Simulation summary

1. cobalt nickel nitride (Co3Ni3N2) (space group P312, No. 149), m/n superlattice, m = 2, n = 2: DFT-PBEsol net magnetic moment μ 0.3 μB per atom
2. ZrS2, sheet, two layers, parallel, S over a deeper S: DFT-HSE06 ionization energy 7.0 eV
3. dibismuth triselenide, freestanding sheet, parallel-stacked bilayer with Se directly above non-interfacial Se: PBE+D3 ionization energy 5.6 eV
4. cesium silver gold oxide (Cs2AgAuO2) (space group C2/m, No. 12), m/n superlattice, m = 1, n = 1: SevenNet-0 (machine-learned potential) Debye temperature (elastic) 102.3 K
5. Bi2Te3, sheet, two layers, turned 180°, Te over Bi: PET-OMat-S+D3(BJ) (machine-learned potential) bilayer binding energy 0.359 J/m²
6. S4Se4Sn2WZr (space group P2, No. 3), m/n superlattice, m = 2, n = 2: DFT-r2SCAN volume per atom 25 Å^3/atom
7. Au2CuIn3PdSn (space group Pmm2, No. 25), m/n superlattice, m = 1, n = 1: DFT-PBE average distance from Pd to its 9 nearest neighbors 2.819 Å
8. plumbous chloride, freestanding sheet, bilayer, parallel stacking, Cl over Pb: rev-vdW-DF2 CBM depth below vacuum 4.5 eV
9. CaCdCl2H2O2 (space group P3m1, No. 156), m/n superlattice, m = 1, n = 1: DFT-PBEsol (remark: doubtful: it includes the strain energy of another functional's geometry) enthalpy of formation -1.7 eV per atom
10. diantimony triselenide, freestanding sheet, parallel-stacked bilayer with Se directly above non-interfacial Se: PBE+D3(BJ) bilayer binding energy 0.409 J/m²
11. tantalum tin antimonide (Ta6SnSb) (space group F4_132, No. 210), m/n superlattice, m = 2, n = 2: PET-OMAD-S (machine-learned potential) enthalpy of formation -0.1 eV per atom
12. AgCu2Au intermetallic (space group P3m1, No. 156): PBE+D3(BJ)+SOC calculated E_gap 0.0 eV
13. Bi2STe2, freestanding sheet, bilayer, parallel stacking, Te over S: PBE+D3(BJ) calculated direct band gap 0.624 eV
14. VTe2, sheet, two layers, turned 180°, Te over a hollow: rev-vdW-DF2 (remark: doubtful) density of states within about 0.2 eV of the Fermi energy 0.339 states/eV per atom, spin polarisation near the Fermi level -25.11 %
15. C2HfN2Nb2Ti (space group P3m1, No. 156), m/n superlattice, m = 1, n = 1: DFT (LDA) enthalpy of formation -1.3 eV per atom
16. InScSTe2, sheet, two layers, turned 180°, S over a deeper Te: PBE+D2 (remark: doubtful) CBM depth below vacuum 4.7 eV
17. platinum palladium silicide (PtPdSi2) (space group P2_1/m, No. 11): DFT-PBE density of states within about 0.4 eV of the Fermi energy 0.261 states/eV per atom
18. GaGeSbTe4, freestanding sheet, 2L, θ = 180°, Te atop Sb: DFT (LDA) (remark: doubtful) density of states within about 0.2 eV of the Fermi energy 0.563 states/eV per atom, bilayer binding energy 0.328 J/m²
19. cesium gold telluride (CsAuTe) (space group Pmma, No. 51): DFT-PBEsol volume per atom 38 Å^3/atom [measured: volume 39.55 Å³/atom (diffraction)]
20. SeTeW, freestanding sheet: r²SCAN+rVV10 (remark: doubtful) CBM depth below vacuum 3.3 eV
21. Pb2SSe2Sn2Te (space group P4/mmm, No. 123), m/n superlattice, m = 1, n = 1: SCAN (remark: doubtful: it includes the strain energy of another functional's geometry) enthalpy of formation -0.4 eV per atom
22. iridium(IV) oxide, freestanding sheet, 180°-twisted bilayer with O directly above non-interfacial O: LDA (VWN) density of states within about 0.2 eV of the Fermi energy 0.855 states/eV per atom
23. GeSb2Se4, freestanding sheet, 2L, θ = 180°, Se atop Se: DFT-HSE06 (remark: doubtful: the step to a band edge, which was taken from another method's bands, may not hold here) E_vac − EF 5.9 eV
24. Al2In4NPSb4 (space group P-4m2, No. 115), m/n superlattice, m = 2, n = 2: DFT-PBEsol volume per atom 27 Å^3/atom